ZrTaC2 [No. 123] by PBE → Debye temperature (elastic) 635.4 K
magnesium metasilicate [No. 44], initially of Imm2 symmetry by SevenNet-0 (machine-learned potential) → cell volume per atom 8.8 Å³/atom [experiment: MgSiO3 (Pbca): volume = 10.41 Å³/atom (diffraction)]
GaBN2 [R3m], at 10 GPa by r2SCAN → lattice parameter along the a axis 2.852 Å, unit cell dimension c 14.17 Å, mass per unit volume 5.415 g/cm³, mean nearest-neighbor separation 1.634 Å, shortest B–neighbor distance in the first coordination shell 1.484 Å, largest B–ligand distance in the first coordination shell 1.484 Å
ordered In0.25Sc0.5Al0.25N [No. 115], -0.75% (001) biaxial strain by PBEsol → min. optical phonon freq. at Γ (imag. as negative) 98.48 1/cm, mean clamped-ion dielectric constant 6.474, directionally averaged long-wavelength refractive index 2.544
hexagonal Sb2Te [P-3m1], -1% biaxial strain in the (0001) plane by PBE+D3(BJ) → strain energy 1.585 meV atom⁻¹, average of the two in-plane principal stresses (tension taken as positive) -0.754 GPa
GaWN2 [P63/mmc] by SevenNet-l3i5 (machine-learned potential) → Hill shear modulus 58.92 GPa, Hill-averaged Young's modulus 169.4 GPa, c11 558.3 GPa, c12 378.3 GPa, c13 378.9 GPa, c33 682.1 GPa
ordered Sn0.75Si0.25O2 [No. 65], +3% (100) biaxial strain, out-of-plane dimension fixed by PBE → mean nearest-neighbor separation 1.958 Å, shortest O–neighbor distance in the first coordination shell 1.880 Å, largest O–ligand distance in the first coordination shell 2.088 Å
rock-salt LiCl [Fm-3m], +2% biaxial strain in the (001) plane, other dimensions held by PBEsol → strain energy 3.163 meV atom⁻¹, average of the two in-plane principal stresses (tension taken as positive) 1.472 GPa